{"compound": "Mg-Pb-Bi compound MgPbBi2", "space_group": "P4/mmm, tetragonal", "system": "+2.4% biaxial strain in the (001) plane", "method": "r²SCAN", "N(E) within ~0.2 eV of E_F [states/eV per atom]": 0.443}
{"compound": "Sn4S7Se", "space_group": "Pm", "system": "+1.5% uniaxial strain along [100]", "method": "HSE06@PBE", "calculated smallest valence-to-conduction band gap at the same k-point [eV]": 1.613}
{"compound": "α-NbPd3", "system": "+1.2% biaxial strain in the (100) plane", "method": "r²SCAN", "N(E) within ~0.2 eV of E_F [states/eV per atom]": 0.457, "Fermi-surface average of v_F [10⁵ m/s]": 4.737, "strain-induced change in total energy [meV per atom]": 3.111, "mean in-plane normal stress in the tension-positive convention [GPa]": 2.679}
{"compound": "zinc-blende gallium monoarsenide", "system": "-1.5% biaxial strain in the (001) plane", "method": "RPBE", "strain-induced change in total energy [meV per atom]": 3.609, "mean in-plane normal stress in the tension-positive convention [GPa]": -1.584}
{"compound": "MoRu", "space_group": "P4/mmm", "method": "PBE", "N(E) within ~0.2 eV of E_F [states/eV per atom]": 1.081, "Fermi-surface average of v_F [10⁵ m/s]": 5.934}
{"compound": "A7 elemental antimony", "method": "revTPSS", "atomic volume [Å³/atom]": 30.2, "experiment": "volume 29.96 Å³/atom (4 K, diffraction)"}
{"compound": "GeO8Sn3", "space_group": "Cmmm, orthorhombic", "method": "PBEsol", "maximum first-shell Sn–neighbour separation r_max [Å]": 2.084}
{"compound": "BaMnSb2", "space_group": "I4/mmm", "system": "+1% biaxial strain in the (001) plane", "method": "PBEsol", "unit cell dimension a [Å]": 4.422, "c lattice constant [Å]": 23.77, "theoretical density [g/cm3]": 6.229, "⟨d_NN⟩ [Å]": 3.008, "minimum first-shell coordination distance d_min of Mn [Å]": 2.691, "maximum first-shell Mn–neighbour separation r_max [Å]": 2.691, "experiment": "unstrained BaMnSb2 (I4/mmm): a = 4.53, c = 24.34 Å (diffraction)"}
{"compound": "Sn2HfGeP4", "space_group": "Cm", "method": "LDA+SOC", "remark": "doubtful: it includes the strain energy of another functional's geometry", "enthalpy of formation [eV atom⁻¹]": -0.02}
{"compound": "elpasolite cesium lithium lanthanum chloride", "method": "PBE", "enthalpy of formation [eV atom⁻¹]": -2.18}
{"compound": "niobium iron antimonide half-Heusler", "method": "WC", "ν_VRH": 0.301, "longitudinal wave velocity of the polycrystalline aggregate [km/s]": 5.817, "S-wave velocity of the polycrystalline material [km/s]": 3.105, "Debye temperature Θ_D from the average sound velocity [K]": 399.4, "experiment": "Debye temperature 375 K (polycrystal, calorimetric, C/T vs T² fit below 11 K)"}
{"compound": "AsGa2P", "space_group": "Pmn21, orthorhombic", "method": "GFN1-xTB (tight binding)", "lowest optical phonon frequency at Γ (imaginary shown as negative) [cm^-1]": 62.16}